Computed values

compound, space group, case, functional, remark, B_0 [GPa], expt.
CaRuCoO6, P-31m, -, PET-OMat-S (machine-learned potential), -, 86, -
ZnAu, P4/mmm, in the TaAu lattice, PBEsol, -, 78, ZnAu (Pm-3m): bulk modulus = 122 GPa (neutron scattering in a pressure cell)
Ta2AuNiCu2In2, P-4m2, -, HSE06, -, 164, -
GaAlAsSb, P3m1, -, LDA, -, 62, -
In2AlP2As, Cm, in the In2GaP2As lattice, PBEsol, -, 69, -
BeHgGe2As4, Aem2, -, PET-OMAD-S (machine-learned potential), -, 64, -
AsOF, P21, P1 starting geometry, rev-vdW-DF2, -, 15, -
Zr2RhNiCu2In2, P-4m2, -, PET-OMat-S (machine-learned potential), -, 131, -
Ba6SbP5, P31m, -, PET-OMat-S (machine-learned potential), -, 32, -
Al6GaP4As3, R3m, -, PET-OMAD-S (machine-learned potential), -, 76, -
Y2Mn2Ga2B, C2/m, -, PET-OMat-S (machine-learned potential), -, 85, -
Ti2MoRh, Pm-3m, -, MACE-MPA-0 (machine-learned potential), -, 182, -
HfCo5, F-43m, -, PET-OMat-S (machine-learned potential), -, 165, -
V7Ru, Im-3m, -, r²SCAN, -, 216, -
Mn5PtCo6, Cmmm, -, MACE-MPA-0 (machine-learned potential), -, 173, -
ZnSc2O, R-3m, -, r²SCAN, -, 110, -
MoTaNb2W4, C2/m, -, PET-OMat-S (machine-learned potential), -, 245, -
YAuSi, P63/mmc, -, PBEsol, -, 109, -
Sc3Cu2Cd, P4/mmm, -, r²SCAN, -, 86, -
Mo2RuCo, P4/mmm, -, PBEsol, -, 294, -
CsSbTe2, R3m, -, PBEsol, -, 28, -
ZrCo2NiSi5, P3m1, -, MACE-MPA-0 (machine-learned potential), -, 162, -
Mg3RuPd2InPb2, Amm2, on the lattice of Mg3RuPd2InGe2, r²SCAN, -, 166, -
VNbFe4, F-43m, in the VReFe4 lattice, r²SCAN, "doubtful: the cells may be in different spin or electronic states, so their differences needn't come from the stated change", 193, -
MnFe4Co2Pt, I4/mmm, -, r²SCAN, -, 170, -
CoAs2O6, P-31m, -, optPBE-vdW, -, 150, -
CoNi2Al3, P4/mmm, -, SevenNet-0 (machine-learned potential), -, 172, -
ZrMnRhGe, F-43m, on the lattice of TiMnRhGe, BEEF-vdW, -, 286, -
Ba6NiAg, P-31c, -, PET-OMat-S (machine-learned potential), -, 11, -
Ti4CrFe3, P4/mmm, -, PET-OMat-S (machine-learned potential), -, 161, -
LiVTe2, P63/mmc, -, r²SCAN, -, 51, -
Zr2PtS2Se4, P3m1, -, rVV10, -, 39, -